Calculated properties

1. Tl3NbO4 in I-42m: DFT (PBEsol) harmonic average of the effective mass of holes over crystal directions 0.892 m₀
2. F6NO2Ta in C2/m: BEEF-vdW enthalpy of formation -2.23 eV per atom
3. Co2CuFeGe8La4 in Cm, at 5 gigapascals: DFT-LDA average DOS within approximately ±0.4 eV of the Fermi level 0.570 states/eV per atom
4. Mg8SSe7 in P3m1: DFT (PBEsol) cell volume per atom 25.7 Å³/atom
5. Au4MnS4 in I-42m: MACE-MPA-0 (machine-learned potential) enthalpy of formation 0.03 eV per atom
6. Ge2N2O in Cmc21, applied [100]–[010] shear of +2.25%: DD-r2SCANH computed bandgap 5.50 eV
7. CSe2 in P42/mnm, at 1.5 gigapascals: HSE06+D3 cell volume per atom 27.6 Å³/atom
8. Ir4Li3MgZn4 in Cm: r2SCAN meta-GGA average DOS within approximately ±0.4 eV of the Fermi level 0.578 states/eV per atom
9. Pr2ZnSi in P4/mmm: SevenNet-0 (machine-learned potential) stiffness matrix element C44 23.08 GPa, isotropic Poisson ratio (VRH) 0.362, polycrystalline longitudinal elastic wave velocity vl 3.454 km/s, transverse elastic wave velocity in the polycrystal 1.605 km/s, Debye temperature from elastic wave velocities 184.1 K
10. CdPbSnTe3 in P3m1, +3.6% biaxial strain parallel to (0001), zero out-of-plane strain: vdW-DF3-opt2 (remark: doubtful: the gap is so narrow that the bands may be crossed or inverted) computed minimum direct band gap 0.591 eV
11. Pt3VZn2 in P4/mmm, -1.6% (001) biaxial strain: r2SCAN meta-GGA cell volume per atom 14.0 Å³/atom
12. Pb2CoTeO6 in R-3, +3.6% uniaxial strain along [0001]: PBEsol+DMFT largest long-lived d-shell local moment in the paramagnetic state 2.859 μB, instantaneous d-shell moment (maximum over sites) 2.885 μB
13. Mo, -2.25% biaxial strain parallel to (111), zero out-of-plane strain: r2SCAN-L average DOS within approximately ±0.2 eV of the Fermi level 0.604 states/eV per atom, average electron speed at the Fermi level 8.160 10⁵ m/s, strain energy per atom 32.28 meV/atom, average in-plane stress (tensile positive) -15.05 GPa
14. MnSe in Cmcm: DFT-LDA (remark: not the ground state) magnetization M 2.29 μ_B/atom
15. HgSeTeZn in Pmn21, -1% [100] uniaxial strain: Stillinger-Weber (force field) cell volume per atom 27.7 Å³/atom
16. Al2Co4CuRh in Cmmm: PET-OMat-S (machine-learned potential) lowest zone-centre optic mode frequency (negative when imaginary) 72.12 cm-1
17. IrNb2O8Ru in Imm2: TM magnetization M 0.08 μ_B/atom
18. CdSe3TeZn3 in R3m: DFT (PBEsol) cell volume per atom 25.2 Å³/atom
19. C3In2N6 in C2/m: AM05 electron band mass 0.57 m₀
20. AgCr4Te8Zn in F-43m: r2SCAN meta-GGA average DOS within approximately ±0.4 eV of the Fermi level 0.260 states/eV per atom, spin polarization P close to the Fermi level 27.43 %, G_VRH 19.08 GPa, Young's modulus E in the Hill approximation 51.42 GPa, stiffness matrix element C11 79.78 GPa, stiffness matrix element C12 44.26 GPa
21. AlFe6GaSi4 in P6/mmm: r2SCAN meta-GGA cell volume per atom 13.4 Å³/atom
22. Mo2Si4TaTi in Pmm2, +2.4% biaxial strain parallel to (100), zero out-of-plane strain: r2SCAN meta-GGA (remark: doubtful) average DOS within approximately ±0.2 eV of the Fermi level 0.416 states/eV per atom, strain energy per atom 21.13 meV/atom
23. rosiaite-type O6PbSb2, at 7.5 gigapascals: MACE-MPA-0 (machine-learned potential) cell volume per atom 14.1 Å³/atom [expt.: O6PbSb2 (P-31m) at ambient pressure: volume 14.54 Å³/atom (diffraction)]
24. Ga3Al4N3As4 in Imm2: r2SCAN meta-GGA lattice constant a 3.633 Å, b-axis length 3.662 Å, c-axis lattice parameter 35.56 Å, volumetric mass density 4.624 g cm⁻³, ⟨dNN⟩ 2.160 Å, shortest Al nearest-neighbour distance 2.010 Å
25. MoTa in C2/m: DFT (PBEsol) Debye temperature from elastic wave velocities 347.7 K
26. Cu3Se2Tl in C2/m: HISS computed minimum direct band gap 1.170 eV
27. F6MgMnRb2 in P4/mmm, +1.5% biaxial strain parallel to (001), zero out-of-plane strain: LDA+U (remark: not the ground state) largest on-site spin moment 4.551 μB
28. F6PbPd in R-3m: r2SCANh computed minimum direct band gap 3.243 eV
29. Ta2HfSiC4 in P3m1, on the lattice of Ta2TiSiC4: r2SCAN meta-GGA average DOS within approximately ±0.2 eV of the Fermi level 0.411 states/eV per atom, G_VRH 55.50 GPa, Young's modulus E in the Hill approximation 154.4 GPa, stiffness matrix element C11 350.6 GPa, stiffness matrix element C12 170.1 GPa, stiffness matrix element C13 209.7 GPa
30. CsH3Zn in Pm-3m: SevenNet-0 (machine-learned potential) enthalpy of formation 0.01 eV per atom
31. CaNb2S6 in C2/m, -2% [100] uniaxial strain: HSE06 hybrid DFT cell volume per atom 24.2 Å³/atom
32. GeMnN2 in P63/mmc: HSE06 hybrid DFT computed bandgap 0.00 eV [expt.: GeMnN2 (Pna21): band gap 2.5 eV (powder, diffuse reflectance)]